When CdI2-type MgBr2 (space group P-3m1) is calculated with Boltzmann equation in r2SCAN+rVV10, the off-diagonal fraction κOD/κL at room temperature (BTE, r2SCAN) is 2.00 %, the ratio of largest to smallest principal lattice thermal conductivity at room temperature from the phonon Boltzmann equation at the r²SCAN level is 6.45, the lowest principal lattice thermal conductivity at room temperature from the phonon Boltzmann equation with r2SCAN force constants is 0.96 W/(m K), the average relative linewidth ⟨Γ/ω⟩ at room temperature from the r2SCAN phonon Boltzmann equation is 4.20 % and the directionally averaged lattice thermal conductivity κL at room temperature from the r2SCAN phonon BTE is 4.44 W/(m K).
We ran r2SCAN+rVV10 on half-Heusler VRuSb and found that its ω_max(Γ) without LO-TO splitting is 243 cm⁻¹, its phonon frequency ω of the strongest Raman-active mode with 120 < ω < 400 cm⁻¹ is 199 cm⁻¹, its Raman scattering efficiency of the strongest peak in the 120–400 cm⁻¹ range is 11261.7 10⁻⁹ per cm and steradian, its peak area of the strongest Raman mode in the 120–400 cm⁻¹ region normalized to the area of the entire spectrum is 94 % and its combined scattering efficiency of all Raman peaks from 120 to 400 cm⁻¹ (longitudinal optical phonons omitted) is 12000.6 10⁻⁹ per cm and steradian.
When tetragonal Ge2 O6 Ti1 (space group P42/mnm) is calculated with r2SCAN+U+rVV10, the shear elastic modulus is 138 GPa and the tensile modulus is 350 GPa.
We ran r2SCANh on BaAuO2 (space group C2/m) and found that its optical dielectric constant is 5.04, its lowest optical phonon frequency at Γ is 47 cm⁻¹ and its highest zone-centre vibrational frequency including the LO shift is 654 cm⁻¹.
We ran DD-r2SCANH with spin-orbit coupling on chalcopyrite BeSiAs2 (space group I-42d) and found that its calculated band gap Eg is 1.69 eV.
We ran DFT-r2SCAN on monoclinic O9 P2 Ti2 (space group C2/m) and found that its volume is 11.5 Å³/atom. In the lab, O9 P2 Ti2 (P-1) shows a volume of 14.88 Å³/atom (diffraction).
We ran DFT-r2SCAN on hexagonal Cs2 O6 S2 (space group P63mc) and found that its magnetic moment per atom is 0.00 μB per atom.
When monoclinic Ga1 Ge1 Mn2 (space group P21) is calculated with DFT-r2SCAN, the bulk modulus K is 80 GPa.
We ran r2SCAN+U on the (130) facet of monoclinic MnGeO3 and found that its specific surface energy is 0.85 J/m².
We ran DFT-r2SCAN on the (011) surface of CaGa2S4 (space group Fddd) and found that its specific surface energy is 0.46 J/m².
We ran DFT-HSE06 on α-KHoW2O8 and found that its ε(0) is 12.8.
We ran mBJ on orthorhombic Ag2 Ge1 Se4 Sr1 (space group I222) and found that its calculated TB-mBJ direct–fundamental bandgap difference ΔEg is 0.00 eV.